DFT results

Crystal	Space group	System	Theory	Remark	Highest phonon wavenumber at q = 0 (without LO–TO splitting) [cm^-1]	expt.
Sr2Au2PAs	P-6m2	-	r2SCAN	without LO-TO splitting	181	-
YPdZn2Al	Imm2	-	r2SCAN	without LO-TO splitting	277	-
KRbNaInF6	F-43m	-	HSE06	without LO-TO splitting	517	-
CaVZnF6	P312	on the lattice of SrVZnF6	r2SCAN	without LO-TO splitting	400	-
Sc4TiO8	C2/m	-	r2SCAN	without LO-TO splitting	714	-
PbSr3S4	P4/mmm	on the lattice of BaSr3S4	r2SCAN	without LO-TO splitting	232	-
Cd3ZnSe3Te	Cm	-	Stillinger-Weber (force field)	without LO-TO splitting	298	-
AgCuIn2S2Te2	C2	-	r2SCAN	without LO-TO splitting	284	-
Zn9Li	P4/mmm	-	MACE-MPA-0 (machine-learned potential)	without LO-TO splitting	294	-
Cd5S2Te3	I-4m2	-	PBEsol	without LO-TO splitting	257	-
ordered Hf0.75Zr0.25C	Pmmm	-	r2SCAN	without LO-TO splitting	669	-
InGaBP3	P63mc	-3% biaxial strain in the (0001) plane	GAM	without LO-TO splitting	732	-
Rh4As4SO3	Cm	-	MACE-MPA-0 (machine-learned potential)	without LO-TO splitting	467	-
CaPbCdO2Br2	Cm	-	PBEsol	without LO-TO splitting	506	-
Cs2PbZnF6	Fm-3m	-	PBEsol	without LO-TO splitting	447	-
BaSrGaGe	Amm2	-	HSE06	without LO-TO splitting	178	-
ordered Zr0.5Hf1.5Ta	P4/mmm	-	PBEsol	without LO-TO splitting	150	-
MgBe2Se3	Cc	-	PBEsol	without LO-TO splitting	516	-
InGa3Al2As6	Cm	-	r2SCAN	without LO-TO splitting	364	-
Mg2Y	I4/mmm	-	optB88-vdW	without LO-TO splitting	203	-
Mg2Ge2PBi3	C2	-	SOGGA	without LO-TO splitting	356	-
PdPtSi	F-43m	-	LDA	without LO-TO splitting	339	-
TaAsO5	P4/nmm	-1.2% uniaxial strain along [110]	PBEsol	without LO-TO splitting	992	-
cubic GaSb	-	+1.2% shear strain between [001] and [110]	PBEsol	without LO-TO splitting	220	GaSb (F-43m): highest zone-centre phonon 226 cm⁻¹ (by Raman scattering, on a bulk sample)